DFT results

Q: What does HISS give for tetragonal InFe7CN in P4/nmm (remark: doubtful: the cells may be in different spin or electronic states, so their differences needn't come from the stated change)?
A: The total magnetic moment per atom is 1.9 μB per atom.

Task: estimate the PBEsol result for tetragonal Ni9FeNb2 in P4/mmm (remark: without LO-TO splitting).
Answer: highest Γ-point phonon frequency 268 cm^-1

Q: What does PBEsol give for trigonal Co2MgCaSi2 in P-3m1 (6 GPa)?
A: The total magnetic moment per atom is 0.1 μB per atom.

Q: What does rev-vdW-DF2 give for Mn6NiBi2 in P-62m (-1% biaxial strain in the (10-10) plane) (remark: doubtful)?
A: The total magnetic moment per atom is 0.0 μB per atom.

Q: What does PET-OMat-S (machine-learned potential) give for Co4MgIn3 in P4/mmm?
A: The G_VRH is 56.84 GPa, the Young's modulus E in the Hill approximation is 146.1 GPa, the C11 is 156.0 GPa, the C12 is 94.87 GPa, the C13 is 88.13 GPa and the C33 is 166.0 GPa.

Task: estimate the PBEsol+DMFT result for Heusler SnCo2Hf in Fm-3m.
Answer: calculated electronic band gap 0.0 eV

Q: What does HSE06+D3(BJ) give for monoclinic C2As2F12N2Te4 in P2_1/c (2 GPa)?
A: The calculated electronic band gap is 2.0 eV.

Q: What does PBEsol give for tetragonal RuRbCs2F6 in I4/m?
A: The total magnetic moment per atom is 0.1 μB per atom.

Q: What does r²SCAN give for La2Pt5Si2 in P4/mmm?
A: The E_form is -1.1 eV atom⁻¹.

Task: estimate the LDA result for rhombohedral GaAl3P3Bi in R3m (remark: without LO-TO splitting).
Answer: highest Γ-point phonon frequency 412 cm^-1

Task: estimate the r²SCAN result for orthorhombic Au2PbSiSe4 in I222 (constrained to the BaAu2SiSe4 lattice).
Answer: calculated electronic band gap 0.8 eV

Q: What does PET-OMat-S (machine-learned potential) give for trigonal GaIn2Ni9N3 in P-3m1 (remark: without LO-TO splitting)?
A: The highest Γ-point phonon frequency is 577 cm^-1.

Task: estimate the r²SCAN result for In3Al3P5Sb in P3m1 (+3% biaxial strain in the (10-10) plane).
Answer: c lattice constant 20.84 Å, mass per unit volume 3.845 g/cm³, mean NN distance 2.494 Å, shortest bond length from Al to its first coordination sphere 2.399 Å, distance from Al to its farthest first-shell neighbor 2.719 Å and out-of-plane strain ε⊥ for the (10-10) orientation -2.061 %

Task: estimate the PBEsol result for rhombohedral Cr2CdGeO6 in R3.
Answer: total magnetic moment per atom 0.6 μB per atom

Q: What does HSE06 give for trigonal NiKO6I in P312 (under uniaxial strain of +2.4% in the [0001] direction) (remark: doubtful: two programs disagree under PBEsol)?
A: The a-axis lattice constant is 4.926 Å and the distance from O to its farthest first-shell neighbor is 1.871 Å.

Q: What does HSE06 give for GaInAl2N4 in C2/m (-0.75% uniaxial strain along [001])?
A: The calculated minimum vertical band gap is 3.522 eV, the E_strained − E_unstrained is 0.653 meV atom⁻¹ and the uniaxial stress (tension positive) is -2.857 GPa.

Q: What does HSE06+D3(BJ) give for trigonal Sn3TiSSe7 in P3m1 (2 GPa)?
A: The calculated minimum vertical band gap is 0.890 eV.

Q: What does PBEsol give for triclinic GaAlZn2Ag2Se6 in P1?
A: The volume is 24 Å^3/atom.

Task: estimate the PBEsol result for rhombohedral BiCsS2 in R3m (constrained to the CsBiSe2 lattice).
Answer: mean NN distance 3.069 Å and average distance from the S site to its 3 nearest neighbors 2.908 Å

Task: estimate the PBEsol result for tetragonal IrCa2O4 in I4/mmm.
Answer: E_form -2.0 eV atom⁻¹

Task: estimate the MACE-MPA-0 (machine-learned potential) result for cubic PbSnZr6 in Pm-3.
Answer: volume 22 Å^3/atom

Task: estimate the r²SCAN result for Mn3Co5 in Pmm2 (+1.5% biaxial strain in the (001) plane).
Answer: calculated electronic band gap 0.0 eV

Task: estimate the WC result for L12 InNi3.
Answer: electronic density of states near the Fermi level (within about 0.2 eV) 1.172 states/eV per atom, average electron speed at the Fermi level 2.153 10⁵ m/s, near-EF spin polarization -31.10 % and maximum spin magnetic moment on a single atom 0.184 μ_B

Q: What does HSE06 give for cubic CoZrLiSi in F-43m (constrained to the LiZrIrSi lattice)?
A: The calculated electronic band gap is 1.6 eV.

Task: estimate the PBEsol result for monoclinic NbYSr2O6 in P2_1/c (8 GPa).
Answer: calculated minimum vertical band gap 3.533 eV
In experiments on NbYSr2O6 (P21/c) at ambient pressure, the band gap is 3.9 eV (powder, diffuse reflectance).

Task: estimate the r²SCAN result for tetragonal SnAgMn2Te4 in I-42m.
Answer: mass per unit volume 5.263 g/cm³, mean NN distance 2.759 Å, a-axis lattice constant 6.460 Å, c lattice constant 12.81 Å and average distance from the Te site to its 4 nearest neighbors 2.792 Å

Task: estimate the HSE06+BSE result for triclinic RbCsSb2O5 in P1.
Answer: binding energy of the first direct exciton 1.559 eV, first bright exciton energy EX 3.194 eV and BSE refractive index at 589 nm 2.030

Q: What does PBEsol give for tetragonal In4AuPd5 in P4/mmm (biaxial ε∥ = +2%, (100) plane)?
A: The calculated electronic band gap is 0.0 eV.

Q: What does HSE06+D3(BJ) give for Ag2AsF8 in C2/m (remark: doubtful: it includes the strain energy of another functional's geometry)?
A: The E_form is -1.6 eV atom⁻¹.

Task: estimate the PBEsol result for orthorhombic Pd2Mg4YSr in Amm2.
Answer: volume 23 Å^3/atom

Q: What does PBEsol give for tetragonal AgRb5O2S in P4/mmm?
A: The E_form is -1.0 eV atom⁻¹.

Q: What does HISS give for tetragonal AlNi12P3 in P4/mmm (biaxial ε∥ = -1.6%, (100) plane)?
A: The volume is 10 Å^3/atom.